DFT results

Formula & Space group & Case & Functional & Result & experimental value \\
\hline
Pt4Pd4Ga & I4/mmm & with the lattice vectors of Pt4Ni4Ga & r²SCAN & electronic DOS in a window of about ±0.2 eV centered on the Fermi energy 0.798 states/eV per atom; modulus of rigidity (Hill average) 104.6 GPa; VRH Young's modulus 289.6 GPa; single-crystal elastic constant C11 636.6 GPa; single-crystal elastic constant C12 259.8 GPa; single-crystal elastic constant C13 368.6 GPa & - \\
InRhCo2C & P4/mmm & - & GGA-PBEsol & formation energy from the elements -0.09 eV atom⁻¹ & - \\
Fe4CoTl5 & P4/mmm & - & N12 & magnetic moment per atom 0.95 μB/atom & - \\
WB4 & Immm & +1.12% shear strain between [100] and [010] & WC & electronic DOS in a window of about ±0.2 eV centered on the Fermi energy 0.084 states/eV per atom & - \\
BaTaO2 & C2/m & - & OFR2 & electronic DOS in a window of about ±0.2 eV centered on the Fermi energy 0.704 states/eV per atom; average Fermi velocity 3.335 10⁵ m/s & - \\
C & R-3m & -1% uniaxial strain along [0001] & r²SCAN+rVV10 & mean atomic volume 8.8 Å3/atom & unstrained C (Fd-3m): volume = 5.67 Å³/atom (323 K, diffraction) \\
Ge4SeTe3 & Pmc21 & +3% biaxial strain in the (001) plane & r²SCAN+rVV10 & mean atomic volume 27.9 Å3/atom & - \\
In3Ga3Al4P6As4 & Cm & - & GGA-PBEsol & hole conductivity effective mass (directional harmonic mean) 0.205 m₀ & - \\